Simulation summary

Task: estimate the DFT (PBEsol) result for Ti$_{4}$AlC$_{2}$S (P$\bar{6}$m2, #187).
Answer: volume 12.9 Å³ per atom

Task: estimate the r2SCAN meta-GGA result for ordered Hf$_{1.5}$Ti$_{0.5}$N (Amm2, #38) (-1% equibiaxial strain in (001)).
Answer: volume 14.3 Å³ per atom

Q: What does r2SCAN meta-GGA give for KLaZrSnO$_{6}$ (P$\bar{4}$2c, #112)?
A: The volume is 13.6 Å³ per atom.

Q: What does mBEEF give for La$_{2}$PdCuO$_{6}$ (R$\bar{3}$, #148) (+2% equibiaxial strain in (0001))?
A: The volume is 12.5 Å³ per atom.

Task: estimate the r2SCAN meta-GGA result for CsGeBiI$_{6}$ (P$\bar{3}$1c, #163).
Answer: volume 51.5 Å³ per atom

When PbTe (Fm-3m) is measured, the volume is 33.61 Å³/atom (298 K, diffraction).
Task: estimate the r2SCAN+rVV10 result for PbTe (Cmcm, #63).
Answer: volume 34.0 Å³ per atom

Q: What does PET-MAD-S 1.6 (machine-learned potential) give for Ag$_{3}$TiF$_{7}$ (R3m, #160)?
A: The volume is 13.1 Å³ per atom.

Task: estimate the HSE06 hybrid DFT result for MgHgZn$_{2}$Te$_{4}$ (Amm2, #38) (-2% equibiaxial strain in (010)).
Answer: volume 30.9 Å³ per atom